DFT results

Calculations on tetragonal WCaO<sub>4</sub> [I4<sub>1</sub>/a, no. 88] (on the r2SCAN structure) with r2SCAN with independent particles and r2SCAN's gap, at 589 nm yield a refractive index of 2.12 and a birefringence of 0.0530. In experiments on WCaO4 (I41/a), the refractive index is 1.918 (scheelite, at 589 nm) and the size of the birefringence is 0.017 (scheelite, at 589 nm). Calculations on the barium dysprosium copper oxide BaDy₂CuO₅ [No. 62] with RPBE yield a static dielectric constant of 25.3. Measurements on BaDy2CuO5 (Pnma) find a static permittivity of 14.9 (ceramic, microwave frequency). With PBE0, we obtain for cubic Al<sub>2</sub>Mn<sub>3</sub>Si<sub>3</sub>O<sub>12</sub> [Ia-3d, no. 230] a volume of 9.8 Å³ per atom. When it is measured, the volume is 9.83 Å³/atom (293 K, diffraction). With HSE06, we obtain for Tl3AsSe3 [R3m] a volume of 30.9 Å³ per atom. In experiments on it, the volume is 28.50 Å³/atom (diffraction).